We ran GGA-PBE on the (10-10) surface of HgSe (space group P3221) (12.4 Å film) and found that its ionization potential is 5.70 eV. In the lab, HgSe (F-43m) shows an ionisation energy of 5.8 eV (photoelectric threshold).
We ran GGA-PBEsol on Sb substituting for Se (site 1 of 5) in TeSe5 (space group P1) (10% Sb) and found that its calculated HOMO-LUMO gap is 0.000 eV.
When a neutral antimony antisite on the selenium site (6-fold site) in rhombohedral Sb2Se3 (space group #166) (35-site supercell) is calculated with PBE+D3(BJ), the mean radial shift ⟨Δr⟩ of the defect's first neighbours (negative if inward) is 0.022 Å and the displacement d_max of the most displaced host atom is 0.132 Å.
When the scheelite HfGeO4(001) surface (thickness t = 5.2 Å) is calculated with GGA-PBE, the surface energy γ is 0.95 J/m².
We ran r²SCAN+rVV10 on GeSb2S2Te2 (space group R3m) (remark: doubtful: the k-points may have missed a band edge, or a crossing of bands) and found that its electron band mass is 0.15 m0.
When ordered In0.75Ga0.25P0.25Sb0.75 (space group #38) is calculated with MACE-MPA-0 (machine-learned potential), the bulk modulus is 44 GPa.
We ran PBE+D3(BJ) on the ordered In0.4Ga0.6P0.2As0.8(100) surface (space group #119) (thickness t = 4.1 Å) (remark: doubtful: it includes the strain energy of another functional's geometry) and found that its surface energy γ is 0.65 J/m².
When α-TiCl3 (space group #148) is calculated with r²SCAN+D3(BJ) (remark: doubtful: the run may have ended in a false, metastable or unconverged electronic or spin state), the cell volume per atom is 22.4 Å3/atom. Experimentally, TiCl3 (R-3) has a volume of 24.04 Å³/atom (diffraction).
We ran GGA-PBE on the (11-20) surface of ZnSiN2 (space group P3m1) (6.1 Å film) and found that its conduction band minimum below the vacuum level is 4.03 eV.
We ran GGA-PBE on cubic perovskite SrSnO3 (remark: doubtful) and found that its relative permittivity ε_r (electronic contribution, averaged over directions) is 4.403.
We ran PET-MAD-S 1.6 (machine-learned potential) on face-centered cubic Li and found that its cell volume per atom is 21.0 Å3/atom. In the lab, it shows a volume of 21.35 Å³/atom (diffraction).
When a boron atom occupying a silicon lattice site (site 1 of 4) in SiO2 (space group #1) (1/8 substitution) is calculated with GGA-PBE, the unit-cell edge length a is 4.821 Å, the lattice parameter b is 7.211 Å, the c is 6.938 Å, the ⟨d_NN⟩ (dopant site, 4-fold coordination) is 1.475 Å and the ΔV_atom/V_atom is -6.059 %.